Computed values

Experimentally, unstrained K2MgH4 (I4/mmm) has a volume of 15.82 Å³/atom (diffraction). Within AM05, tetragonal K₂MgH₄ (space group #139) (+3.6% biaxial strain in the (001) plane) is found to have a volume of 17 Å3/atom.
orthorhombic NaTa₂O₅ (space group #65) was studied in MACE-MPA-0 (machine-learned potential), where its elastic Debye temperature θ_D equals 413.9 K.
Ru8N5 (space group P4/mmm) (on the lattice of Ta8N5) was studied in DFT (LDA), where its calculated band gap E_g equals 0.0 eV.
Within SevenNet-l3i5 (machine-learned potential), Li2CaMn3O8 (space group R-3m) is found to have a C44 of 25.26 GPa, a Poisson's ratio from the Hill-averaged bulk and shear moduli of 0.275, a speed of sound (longitudinal, polycrystalline) of 6.287 km/s, a v_t (polycrystal) of 3.502 km/s and an elastic Debye temperature θ_D of 507.5 K.